{"formula": "cubic perovskite BaMoO3", "sg": "Pm-3m", "case": "+1% uniaxial strain along [001]", "xc": "r2SCAN", "atomic volume [Å^3/atom]": 13.2}
{"formula": "KRb2InF4", "sg": "Pm", "xc": "LDA", "atomic volume [Å^3/atom]": 19.7}
{"formula": "MnPtH6", "sg": "R-3, #148", "xc": "r2SCAN", "atomic volume [Å^3/atom]": 8.6}
{"formula": "AlGeS", "sg": "R-3m", "xc": "PET-OMat-S+D3(BJ) (machine-learned potential)", "atomic volume [Å^3/atom]": 21.8}
{"formula": "NiBi2", "sg": "C2/m, #12", "xc": "rev-vdW-DF2", "atomic volume [Å^3/atom]": 25.0}
{"formula": "Ba2RhTaO6", "sg": "Fm-3m", "xc": "PBEsol", "atomic volume [Å^3/atom]": 13.0}
{"formula": "In6Sb2Se3S", "sg": "Amm2, #38", "xc": "r2SCAN", "atomic volume [Å^3/atom]": 25.8}
{"formula": "L12 Fe3Pt", "sg": "Pm-3m", "xc": "r2SCAN", "atomic volume [Å^3/atom]": 13.1, "lab value": "volume = 12.97 Å³/atom (diffraction)"}
{"formula": "LaNiO3", "sg": "Imma, #74", "xc": "r2SCAN", "atomic volume [Å^3/atom]": 11.1, "lab value": "LaNiO3 (R-3c): volume = 11.30 Å³/atom (diffraction)"}
{"formula": "Ga3BN3P", "sg": "P3m1, #156", "xc": "rSCAN", "atomic volume [Å^3/atom]": 11.6}
{"formula": "Mg2FeH6", "sg": "Fm-3m", "xc": "PBEsol", "atomic volume [Å^3/atom]": 7.1, "lab value": "volume = 7.38 Å³/atom (diffraction)"}
{"formula": "BiInS3", "sg": "R-3, #148", "xc": "MACE-MPA-0 (machine-learned potential)", "atomic volume [Å^3/atom]": 25.2}